First-principles data

[r2SCAN meta-GGA] Zn3TeS2 [Cc]: volume = 22.3 Å³/atom
[r2SCAN+rVV10] cubic Cr₃Ta₃N [Fd3̄m]: volume = 13.2 Å³/atom
[r2SCAN meta-GGA] stannite Cu2HgGeTe4 [I-42m]: volume = 28.7 Å³/atom
[HSEsol] tetragonal In₂Se₂S [I4₁md]: volume = 33.0 Å³/atom
[r2SCANh] Ba4Zr3TiO12 [R3m], no spin: volume = 14.2 Å³/atom
[r2SCAN meta-GGA] tetragonal PdTa [P4/nmm]: volume = 16.4 Å³/atom
[r2SCAN meta-GGA] Tl2(SeO3)3 [P21/c]: volume = 16.1 Å³/atom [experimental value: volume = 15.23 Å³/atom (120 K, diffraction)]
[r2SCAN meta-GGA] tetragonal Ni₅PrB₂ [P4/mmm]: volume = 13.0 Å³/atom
[rev-vdW-DF2] trigonal Ga₂Bi₂Te₅ [P3̄m1]: volume = 30.8 Å³/atom
[r2SCAN meta-GGA] Fe3Sn7 [Im-3m]: volume = 21.0 Å³/atom
[r2SCAN meta-GGA] orthorhombic MoSnO₄ [Cmmm]: volume = 11.8 Å³/atom
[r2SCAN meta-GGA] triclinic InFe₄Mn [P1̄]: volume = 13.8 Å³/atom